First-principles data

Within HSE06, the (010) Sr2HfPbO6 surface (space group No. 14) (8.8 Å film) is found to have a mean distance to the closest neighbouring atom of 2.115 Å, a separation of the film's two opposite outermost atomic planes of 7.907 Å and a shortest interatomic distance of 1.922 Å.
In3BiSb2S6 (space group Cm) was studied in r2SCAN+rVV10 (remark: doubtful), where its electron band mass equals 0.34 m_e.
Within HSE06, the (101) CoNi2Ga3 surface (space group No. 123) (10.7 Å film) is found to have a theoretical bandgap energy of 0.00 eV.
TiW2NbO8 (space group No. 44) was studied in PBEsol+DMFT, where its maximum dynamically screened moment of a d shell in the paramagnetic state equals 0.099 μB, its max. d-shell μ_inst equals 1.421 μB and its quasiparticle mass enhancement factor m*/mb equals 1.038.
Within optB86b-vdW, neutral Zn_Al in Zn4Al3 (space group No. 176) (28-atom cell) is found to have a D(E) averaged from about 0.4 eV below to about 0.4 eV above EF of 0.348 states/eV per atom.
the (101) BaAlSiF surface (space group No. 129) (11.5 Å film) was studied in PBEsol, where its work function equals 3.94 eV.
Within r2SCAN, Pt substituting for Pd (site 2 of 2) in NaPd3Ge2 (space group Imma) (1 in 18) is found to have a cell length a of 7.281 Å, a lattice parameter b of 10.02 Å, a unit-cell edge length c of 5.815 Å, an average nearest-neighbor distance at the 4-coordinate dopant site of 2.512 Å and a change in average atomic volume of 0.154 %.
Within r2SCAN, the (100) Ni2HfGe2 surface (space group No. 129) (5.6 Å film) is found to have a mean distance to the closest neighbouring atom of 2.399 Å, a separation of the film's two opposite outermost atomic planes of 4.693 Å and a shortest interatomic distance of 2.245 Å.
Fe_Be in B2 BeCu (1 in 16) was studied in PBEsol+SOC, where its D(E) averaged from about 0.4 eV below to about 0.4 eV above EF equals 0.323 states/eV per atom, its total magnetic moment per cell equals 1.697 μB, its largest on-site spin moment equals 2.072 μB and its maximum absolute local orbital moment equals 0.079 μB.
Within optPBE-vdW, Sc3Rh (space group No. 62) (remark: doubtful: it includes the strain energy of another functional's geometry) is found to have a ΔHf of -0.55 eV per atom.
YbAuIn2 (space group No. 63) was studied in HSE06, where its atomic volume equals 23.9 Å^3/atom. Measurements on it find a volume of 23.16 Å³/atom (diffraction).
Ca2AuGa (space group No. 225) was studied in PBEsol, where its incompressibility equals 50 GPa.
A neutral Al interstitial in InAl5Sb6 (space group P3m1) (48-atom cell, from the pure elements) was studied in r2SCAN, where its ΔEf equals 2.68 eV.
Within SevenNet-l3i5 (machine-learned potential), Si substituting for P in AgZnPS4 (space group I-4) (1 in 5) is found to have a substitutional energy of -0.93 eV.
the (110) Ba2Sr6Ca surface (space group No. 12) (10.8 Å film) was studied in r2SCAN, where its work function equals 2.35 eV.
the (101) Ba4SnP surface (space group No. 123) (13.7 Å film) was studied in MACE-MPA-0 (machine-learned potential), where its surface energy σ equals 0.22 J/m2.
Within r2SCAN, MnGaGe (space group No. 139) is found to have a D(E) averaged from about 0.4 eV below to about 0.4 eV above EF of 0.484 states/eV per atom, a spin polarization ratio near the Fermi energy of -18.74 % and a largest on-site spin moment of 3.291 μB. Experimentally, MnGaGe (Cu2Sb type, P4/nmm) has an ordered moment of 1.66 μB (for Mn, M(I) site).
Within mBEEF, Pt2Ag (space group No. 11) (remark: doubtful: it includes the strain energy of another functional's geometry) is found to have a ΔHf of 0.04 eV per atom.
Within optB88-vdW, Mg3AlB8 (space group No. 191) is found to have a D(E) averaged from about 0.4 eV below to about 0.4 eV above EF of 0.185 states/eV per atom.
Within r2SCAN, NbW2Mo8 (space group No. 12) is found to have a D(E) averaged from about 0.4 eV below to about 0.4 eV above EF of 0.521 states/eV per atom.
the (10-11) Pt2NiIn4 surface (space group No. 166) (3.6 Å film) was studied in PET-OMat-S (machine-learned potential), where its surface energy σ equals 0.66 J/m2.
CoNi5Cu4 (space group No. 123) was studied in PBEsol (remark: without LO-TO splitting), where its highest optical phonon frequency at Γ equals 298 cm^-1.
Within HSE06, the (11-20) surface of Ba3Au (space group R-3m) (6.9 Å film) is found to have a D(E) averaged from about 0.2 eV below to about 0.2 eV above EF of 1.055 states/eV per atom.
Within r2SCAN, the (110) AuGa surface (space group No. 62) (7.8 Å film) is found to have a mean distance to the closest neighbouring atom of 2.527 Å, a separation of the film's two opposite outermost atomic planes of 6.789 Å and a shortest interatomic distance of 2.448 Å.
the (001) Pd2Zn3Al2 surface (space group No. 12) (12.6 Å film) was studied in PBEsol, where its D(E) averaged from about 0.2 eV below to about 0.2 eV above EF equals 0.375 states/eV per atom.
TaV2N3 (space group No. 155) was studied in HSE06, where its atomic volume equals 9.2 Å^3/atom.
Within r2SCAN, Se_Si (site 2 of 2) in coesite (SiO2) (space group No. 15) (1 in 8) is found to have a cell length a of 7.540 Å, a lattice parameter b of 12.26 Å, a unit-cell edge length c of 7.004 Å, an average nearest-neighbor distance at the 4-coordinate dopant site of 1.812 Å and a change in average atomic volume of 3.014 %.
Neutral v_La in LaLuCu2O2Se2 (space group No. 99) (32-atom cell, from the pure elements) was studied in SevenNet-0 (machine-learned potential), where its ΔEf equals 7.89 eV.
the (11-20) LiRaFeF6 surface (space group No. 149) (10.6 Å film) was studied in r2SCAN, where its surface energy σ equals 0.52 J/m2.
CrTi2Ge2 (space group No. 127) was studied in r2SCAN, where its D(E) averaged from about 0.4 eV below to about 0.4 eV above EF equals 0.509 states/eV per atom.
A (110) film of Ir2CoZn (about 8 Å thick) was studied in PBEsol, where its total magnetic moment per atom equals 0.42 Bohr magnetons per atom.
Within PBEsol, Hf2RhAu3 (space group P4mm) is found to have a D(E) averaged from about 0.2 eV below to about 0.2 eV above EF of 0.459 states/eV per atom.